Computed values

[DFT (PBE)] rock-salt YTe: theoretical density = 6.127 g/cc, mean nearest-neighbour (NN) spacing = 3.084 Å, lattice parameter a = 6.168 Å, average Y-site bond length (6 nearest neighbors) = 3.084 Å; vs measured: a = 6.095 Å (NaCl type)
[DFT (PBEsol)] rhombohedral In₅Ga₂NAs₆ (space group R3m): theoretical density = 5.653 g/cc, mean nearest-neighbour (NN) spacing = 2.464 Å, lattice parameter a = 4.109 Å, c lattice constant = 70.94 Å, average N-site bond length (4 nearest neighbors) = 2.357 Å
[DFT (PBE)] hcp Hf: theoretical density = 13.14 g/cc, mean nearest-neighbour (NN) spacing = 3.137 Å, lattice parameter a = 3.208 Å, c lattice constant = 5.064 Å, average Hf-site bond length (12 nearest neighbors) = 3.172 Å; vs measured: density 13.31 g/cm³ (α, hexagonal, 293 K), a = 3.195, c = 5.051 Å
[DFT (PBEsol)] hexagonal Ta₃RuC₂ (space group P6₃/mmc): theoretical density = 14.54 g/cc, mean nearest-neighbour (NN) spacing = 2.265 Å, lattice parameter a = 3.094 Å, c lattice constant = 18.41 Å, average Ru-site bond length (12 nearest neighbors) = 2.913 Å
[DFT (PBEsol)] orthorhombic SnNb₃Ge₄ (space group Pmm2): theoretical density = 7.188 g/cc, mean nearest-neighbour (NN) spacing = 2.623 Å, lattice parameter a = 2.805 Å, cell parameter along the b axis = 7.957 Å, c lattice constant = 7.119 Å, average Nb-site bond length (4 nearest neighbors) = 2.692 Å
[DFT (PBEsol)] cubic CdPbO₃ (space group Pm3̄m): theoretical density = 8.370 g/cc, mean nearest-neighbour (NN) spacing = 2.262 Å, lattice parameter a = 4.178 Å, average Cd-site bond length (12 nearest neighbors) = 2.954 Å
[DFT (PBE)] monoclinic ordered GaSb₀.₇₅As₀.₂₅ (space group Cm): theoretical density = 5.249 g/cc, mean nearest-neighbour (NN) spacing = 2.598 Å, lattice parameter a = 16.01 Å, cell parameter along the b axis = 4.311 Å, c lattice constant = 7.445 Å, conventional unit cell angle β = 117.7 deg
[r2SCAN+rVV10] monoclinic MoPtS₄ (space group C2/m): theoretical density = 6.174 g/cc, mean nearest-neighbour (NN) spacing = 2.405 Å, lattice parameter a = 12.27 Å, cell parameter along the b axis = 3.400 Å, c lattice constant = 6.187 Å, conventional unit cell angle β = 119.1 deg
[DFT (PBE)] monoclinic CSi₁₁ (space group Cm): theoretical density = 2.402 g/cc, mean nearest-neighbour (NN) spacing = 2.212 Å, lattice parameter a = 12.38 Å, cell parameter along the b axis = 3.735 Å, c lattice constant = 10.59 Å, conventional unit cell angle β = 115.1 deg
[DFT (PBEsol)] orthorhombic LuCrGe₂ (space group Cmcm): theoretical density = 8.406 g/cc, mean nearest-neighbour (NN) spacing = 2.470 Å, lattice parameter a = 4.128 Å, cell parameter along the b axis = 15.51 Å, c lattice constant = 4.594 Å, average Lu-site bond length (15 nearest neighbors) = 3.262 Å
[PBE+D3(BJ)] trigonal TiNbS₃Se (space group P3m1): theoretical density = 4.577 g/cc, mean nearest-neighbour (NN) spacing = 2.456 Å, lattice parameter a = 3.363 Å, c lattice constant = 11.70 Å, average Nb-site bond length (6 nearest neighbors) = 2.474 Å
[PBE+D3(BJ)] monoclinic Ta₂O₅ (space group P2₁/m): theoretical density = 8.316 g/cc, mean nearest-neighbour (NN) spacing = 1.859 Å, lattice parameter a = 6.703 Å, cell parameter along the b axis = 3.814 Å, Ta-site bond distance averaged over the first neighbor shell = 1.886 Å; vs measured: Ta2O5 (α, tetragonal): density 8.37 g/cm³